monoclinic Ba5Bi2O2 (space group #9) | r2SCAN+rVV10 | elastic shear modulus 14 GPa | Young's modulus 37 GPa
hexagonal SrPd6Sn4 (space group #187) | PBEsol | elastic shear modulus 24 GPa | Young's modulus 69 GPa
Tl7Te5 (space group C2/m) | r²SCAN | elastic shear modulus 6 GPa | Young's modulus 15 GPa
orthorhombic ThTaN3 (space group #62) | r²SCAN | elastic shear modulus 141 GPa | Young's modulus 358 GPa
tetragonal V3Si (trivanadium silicide) (space group #86) | r²SCAN | elastic shear modulus 52 GPa | Young's modulus 143 GPa; vs measured: V3Si (Pm-3n): Young's modulus 213 GPa (ultrasonic)
monoclinic V3O7 (trivanadium heptoxide) (space group #15) | r2SCAN+U | elastic shear modulus 50 GPa | Young's modulus 125 GPa
orthorhombic TiVB2 (space group #38) | r²SCAN | elastic shear modulus 215 GPa | Young's modulus 500 GPa
orthorhombic BaCd (space group #63) | r2SCAN+rVV10 | elastic shear modulus 7 GPa | Young's modulus 18 GPa
chalcopyrite zinc tin arsenide (space group #122) | r2SCAN+rVV10 | elastic shear modulus 36 GPa | Young's modulus 90 GPa; vs measured: Young's modulus 98 GPa
Tl5Cd2Te5 (space group C2/m) | r2SCAN+rVV10 | elastic shear modulus 10 GPa | Young's modulus 27 GPa
spinel manganese ferrite | r2SCAN+U | elastic shear modulus 65 GPa | Young's modulus 173 GPa
trigonal CaTiTeO6 (space group #149) | r²SCAN | elastic shear modulus 54 GPa | Young's modulus 139 GPa
Y4InN3 (space group Cmcm) | r²SCAN | elastic shear modulus 83 GPa | Young's modulus 202 GPa
rhombohedral Na3Ag3W2O6F6 (space group #148) | r²SCAN | elastic shear modulus 15 GPa | Young's modulus 41 GPa
orthorhombic ZnAlON (space group #26) | r2SCAN+rVV10 | elastic shear modulus 79 GPa | Young's modulus 205 GPa
orthorhombic dysprosium orthoferrite | r2SCAN+U | elastic shear modulus 92 GPa | Young's modulus 239 GPa
Li2ZnSiS4 (space group Pc) | r²SCAN | elastic shear modulus 23 GPa | Young's modulus 60 GPa
hexagonal MnCuGa (space group #194) | r²SCAN | elastic shear modulus 67 GPa | Young's modulus 169 GPa
trigonal Ba2Tl3Sn (space group #156) | r²SCAN | elastic shear modulus 13 GPa | Young's modulus 34 GPa
cubic Tb6ErTe8 (space group #225) | r²SCAN | elastic shear modulus 32 GPa | Young's modulus 82 GPa
monoclinic NdSCl (space group #14) | r2SCAN+rVV10 | elastic shear modulus 22 GPa | Young's modulus 57 GPa
orthorhombic Co2Ge3O8 (space group #31) | r2SCAN+U | elastic shear modulus 70 GPa | Young's modulus 184 GPa
CaSc9ZrO15(BO3) (space group P63/m) | r²SCAN | elastic shear modulus 78 GPa | Young's modulus 203 GPa
cubic Ba2SnIrO6 (space group #225) | r²SCAN | elastic shear modulus 89 GPa | Young's modulus 229 GPa
hexagonal TiW3P4 (space group #187) | r²SCAN | elastic shear modulus 145 GPa | Young's modulus 356 GPa
FeCo3Ni3 (space group P63/m) | r²SCAN | elastic shear modulus 102 GPa | Young's modulus 265 GPa
MnFe3Al4 (space group P4/mmm) | PBEsol | elastic shear modulus 106 GPa | Young's modulus 265 GPa
monoclinic Sc5ZrN4 (space group #12) | r²SCAN | elastic shear modulus 99 GPa | Young's modulus 244 GPa
monoclinic Mg3ZnGa3 (space group #12) | r²SCAN | elastic shear modulus 23 GPa | Young's modulus 61 GPa
tetragonal V6MoMn (space group #123) | r²SCAN | elastic shear modulus 36 GPa | Young's modulus 99 GPa
Cd3TeO6 (space group P21/c) | r²SCAN | elastic shear modulus 52 GPa | Young's modulus 139 GPa
cadmium tin phosphide chalcopyrite | r2SCAN+rVV10 | elastic shear modulus 31 GPa | Young's modulus 81 GPa